At the PBEsol level, trigonal Ga₃Sb₂ [P3̄m1] shows a calculated E_gap of 0.00 eV.
At the WC level, monoclinic MgAuZn [Pm] (in the MgRhZn lattice) shows a calculated E_gap of 0.00 eV.
At the r2SCAN level, tetragonal TaVMoRu [P4mm] ((100) biaxial strain, ε = +1.5%) shows a calculated E_gap of 0.00 eV.
At the HSE12s level, tetragonal CaScS₂ [P4/mmm] shows a calculated E_gap of 0.00 eV.
At the HSE06 level, karrooite (MgTi2O5) [Cmcm] shows a calculated E_gap of 4.48 eV. Experiment gives it a band gap of 3.4 eV (pseudobrookite).
According to AM05, hexagonal KLuO₂ [P6₃/mmc] (+6.75% shear, axes [11̄00] and [112̄0]) has a calculated E_gap of 3.57 eV.
At the LDA level, orthorhombic RbAlS₂ [Ama2] shows a calculated E_gap of 3.04 eV.
At the HLE16 level, trigonal ordered Cd₀.₅Zn₀.₅S [P3m1] ((0001) biaxial strain, ε = -1%) shows a calculated E_gap of 2.85 eV.
At the r2SCAN level, rhombohedral Mg₃Ga₂O₆ [R3m] shows a calculated E_gap of 3.25 eV.
At the HSEsol level, Cu2YGaSe4 [I-42m] (on the lattice of Cu2InGaSe4) shows a calculated E_gap of 2.16 eV.
At the evGW0@r²SCAN level, orthorhombic CaMg₂Se₃ [Immm] (in the CaMg₂S₃ lattice) shows a calculated E_gap of 3.87 eV.
At the QSGW level, monoclinic ordered GeS₀.₅Se₁.₅ [Cm] shows a calculated E_gap of 3.14 eV.
At the HSE06 level, cubic Li₆PO₅I [F4̄3m] (in the Li₆PO₅Br lattice) shows a calculated E_gap of 7.18 eV.
According to MS-PBEl, orthorhombic ordered Ba₀.₂₅Sr₀.₇₅HAs [Imm2] has a calculated E_gap of 1.50 eV.
According to AM05, hexagonal ZrCuGe [P6₃/mmc] has a calculated E_gap of 0.00 eV.
At the vdW-DF3-opt1 level, hexagonal BaZnGa [P6₃/mmc] (in the SrZnGa lattice) shows a calculated E_gap of 0.00 eV.
According to mTASK, orthorhombic ordered Sn₀.₁₂₅Si₀.₈₇₅ [Amm2] (under uniaxial strain of +1.5% in the [001] direction) has a calculated E_gap of 0.72 eV.
According to r²SCAN+rVV10, Ni2In [Fd-3m] has a calculated E_gap of 0.00 eV.
At the PBEsol level, orthorhombic Sc₃Sb₂Se [Immm] shows a calculated E_gap of 0.00 eV.
According to HSE06, orthorhombic ordered InAs₀.₆Sb₀.₄ [Imm2] has a calculated E_gap of 0.00 eV. When InAs0.6Sb0.4 (random alloy without CuPt ordering, F-43m) is measured, the band gap is 0.12 eV (film, 13 K, photoluminescence).
According to SG4, rhombohedral ordered Cd₀.₆Hg₀.₄S₀.₈Se₀.₂ [R3m] (remark: doubtful: the gap is so narrow that the bands may be crossed or inverted) has a calculated E_gap of 0.12 eV.
At the DD-RSH-CAM level, rhombohedral CsTlBr₂ [R3̄m] shows a calculated E_gap of 5.32 eV.
According to r2SCAN, trigonal KPS₂ [P3̄m1] has a calculated E_gap of 0.61 eV.
According to DD-r²SCANH, Mg3ZnO4 [Cmmm] (at 2 GPa) has a calculated E_gap of 6.94 eV.
According to mBEEF, YZr3 [P-6m2] has a calculated E_gap of 0.00 eV.
According to PBEsol+D3, orthorhombic CsBrF₂ [Pnnm] (external pressure of 2 GPa) has a calculated E_gap of 3.10 eV.
According to LDA, tetragonal ordered Sc₀.₅In₀.₅N [I4₁/amd] (external pressure of 10 GPa) has a calculated E_gap of 1.69 eV.
At the r²SCAN+D4 level, rhombohedral Al₄C₃ shows a calculated E_gap of 1.69 eV. In experiments on it, the band gap is 3.0 eV (approximate value).
According to HSE06, AlAsO4 [P3121] (-0.75% biaxial strain in the (0001) plane) has a calculated E_gap of 6.33 eV.
According to OFR2, orthorhombic Zr₂AgAuZn₂ [Amm2] has a calculated E_gap of 0.00 eV.
At the HSE06 level, cubic ordered BaZr₀.₅Ti₀.₅O₃ [Fm3̄m] (under uniaxial strain of +0.75% in the [111] direction) shows a calculated E_gap of 3.84 eV. As measured, unstrained BaZr0.5Ti0.5O3 (alloy, Pm-3m) has a band gap of 3.3 eV (diffuse reflectance).
At the PBEsol0 level, rhombohedral Ba₄N₂FCl [R3̄m] shows a calculated E_gap of 2.50 eV.